Calculated properties

At the HSEsol level, alpha-ZrW2O8 shows a formation energy of -2.53 eV/atom. According to PBE0, monoclinic ZrSe3 (P21/m) has a high-frequency relative permittivity of 7.31. According to GGA-PBEsol, orthorhombic Mo2BC (Cmcm) has a mean atomic volume of 10.2 Å³ per atom. At the PBE0 level, monoclinic Sb5O7I (P21/c) shows a lattice parameter along the a axis of 6.930 angstrom, a b-axis lattice constant of 13.198 angstrom, a unit cell dimension c of 13.724 angstrom and a β of 121.40 deg. According to BEEF-vdW, rocksalt LiH has a formation energy of -0.43 eV/atom. Experiment gives it a formation enthalpy of -90 kJ/mol (rock salt, 298 K). According to r2SCAN+D3, Y-124 (Ba2YCu4O8) has a lattice parameter along the a axis of 3.847 angstrom, a b-axis lattice constant of 26.929 angstrom and a unit cell dimension c of 3.840 angstrom. Measurements on Ba2YCu4O8 (Cmmm) find a = 3.869 Å (powder XRD, on the paper's own axes). At the HSE06+D3 level, orthorhombic FeOCl (Pmmn) shows an elastic modulus C33 of 29.7 GPa, an elastic modulus C44 of 11.7 GPa and an elastic modulus C66 of 61.2 GPa. At the GGA-PBEsol level, normal spinel MgAl2O4 shows a high-frequency relative permittivity of 3.12. In experiments on MgAl2O4 (Fd-3m), the electronic permittivity is 2.77 (300 K, infrared reflectance). At the GGA-PBEsol level, hexagonal BiTeCl (P63mc) shows a lattice parameter along the a axis of 4.229 angstrom and a unit cell dimension c of 12.697 angstrom. Experiment gives it a = 4.241 Å. At the HSE06 hybrid DFT level, B2 YRh (Pm-3m) shows a total magnetic moment per atom of 0.05 μB/atom. According to BEEF-vdW, orthorhombic HgSO4 (Pmn21) has a lattice parameter along the a axis of 6.661 angstrom, a b-axis lattice constant of 4.988 angstrom and a unit cell dimension c of 5.038 angstrom. In the lab, it shows a = 6.581, b = 4.785, c = 4.821 Å (diffraction, on the paper's own axes). According to mTASK, orthorhombic Cs2Hg3S4 (Ibam) (cell and ions relaxed in r2SCAN+rVV10) has a theoretical band gap of 3.44 eV. Measurements on Cs2Hg3S4 (Ibam) find a band gap of 2.81 eV (direct). At the r2SCAN meta-GGA level, cubic CsPbCl3 shows an elastic modulus C33 of 57.4 GPa, an elastic modulus C44 of 5.5 GPa and an elastic modulus C66 of 5.5 GPa. Experiment gives it a C44 of 5.04 GPa (by ultrasound). At the HSE06+D3 level, B1 CrN shows a bulk modulus K of 291 GPa. Experiment gives it a bulk modulus of 257 GPa (powder, 300 K, synchrotron X-ray diffraction in a large-volume press). At the HSE06 hybrid DFT level, cadmium ferrite (CdFe2O4) (DFT+U geometry obtained with the r2SCAN functional) shows a theoretical minimum vertical gap between the valence and conduction bands of 3.45 eV. As measured, CdFe2O4 (alloy, Fd-3m) has a smallest direct gap of 2.1 eV (film, 130 nm, optical absorption). According to HSEsol, La2Zr2O7 pyrochlore has an elastic modulus C33 of 299 GPa, an elastic modulus C44 of 100 GPa and an elastic modulus C66 of 100 GPa. At the vdW-DF3-opt2 level, cubic PbF2 shows a polycrystalline shear modulus G of 23.1 GPa, an E_iso of 62.6 GPa, an isotropic Poisson's ratio of 0.357, an elastic modulus C11 of 108 GPa, an elastic modulus C12 of 56.0 GPa and an elastic modulus C13 of 56.0 GPa. Measurements on it find a shear modulus of 22.7 GPa (β), a Young's modulus of 60.6 GPa (β), a Poisson's ratio of 0.333 (fluorite, 300 K, Hill average of single-crystal elastic constants, ultrasonic pulse), a C11 of 88.8 GPa (cubic, single crystal, 300 K) and a C12 of 46.63 GPa (cubic, single crystal, 298 K). According to RPBE, orthorhombic PdSe2 (Pbca) (remark: it relaxed far from the starting structure; the highest of several in any direction) has a LO(Γ) frequency of 238 1/cm. According to PBE+U, CaFeSi2O6 hedenbergite has an elastic modulus C33 of 232 GPa, an elastic modulus C44 of 60.6 GPa and an elastic modulus C66 of 15.6 GPa. According to BLYP, monoclinic WCl4 (C2/m) has a lattice parameter along the a axis of 19.607 angstrom, a b-axis lattice constant of 6.638 angstrom, a unit cell dimension c of 13.185 angstrom and a β of 132.15 deg. As measured, WCl4 (C2/m) has a = 11.782, b = 6.475, c = 8.062 Å (single crystal, single-crystal X-ray diffraction, on the paper's own axes). According to rVV10, zincochromite (ZnCr2O4) has a spin moment of chromium of 2.32 μB. According to optB86b-vdW, ReCl3 (R-3m) has a mean atomic volume of 25.5 Å³ per atom. In experiments on ReCl3 (R-3m), the volume is 26.13 Å³/atom (diffraction). According to CAM-B3LYP, 2-MnP4 (geometry: r2SCAN) has a theoretical band gap of 4.39 eV. As measured, MnP4 (monoclinic 8-layer (8L), C2/c) has a band gap of 0.28 eV (single crystal, thermal gap, twice the resistivity activation energy, resistivity vs temperature). According to DFT-LDA, GdAlO3 perovskite has a mean atomic volume of 10.0 Å³ per atom. When GdAlO3 (Pnma) is measured, the volume is 10.38 Å³/atom (295 K, diffraction). According to vdW-DF-cx, Reuss's bound, as under hydrostatic pressure, portlandite Ca(OH)2 has a bulk modulus K of 34 GPa. In the lab, Ca(OH)2 (P-3m1) shows a bulk modulus of 39.6 GPa (trigonal portlandite (brucite group), single crystal, Brillouin spectroscopy). At the OFR2 level, orthorhombic Tl2Cu2SnS4 (Ibam) shows a lattice parameter along the a axis of 5.225 angstrom, a b-axis lattice constant of 11.394 angstrom and a unit cell dimension c of 13.456 angstrom. As measured, it has a = 5.379, b = 11.268, c = 13.413 Å (175 K, diffraction, on the paper's own axes). According to r2SCAN+D4, β-YF3 has a formation energy of -4.52 eV/atom. When it is measured, the formation enthalpy is -1720.8 kJ/mol. According to r2SCAN+rVV10, defect chalcopyrite CdIn2Te4 has a theoretical band gap of 1.34 eV. Experiment gives it a band gap of 1.27 eV (optical absorption). According to PET-OMATPES (a learned potential that was trained on r2SCAN), at its own relaxed structure and not DFT's, orthorhombic GdSi (Pnma) has a mean atomic volume of 22.3 Å³ per atom. In experiments on it, the volume is 22.12 Å³/atom (diffraction). At the r2SCAN+rVV10 level, orthorhombic Ca2CuO3 (Immm) shows a mean atomic volume of 12.3 Å³ per atom. Experiment gives Ca2CuO3 (Immm) a volume of 12.56 Å³/atom (diffraction). At the SCAN level, rhombohedral CsIO3 (R3m) shows a theoretical band gap of 3.38 eV. Measurements on it find a band gap of 4.2 eV (powder). According to r2SCAN+D4, cubic Ba (Im-3m) has a lattice parameter along the a axis of 5.045 angstrom. When Ba (Im-3m) is measured, a = 5.014 Å (bcc, 293 K).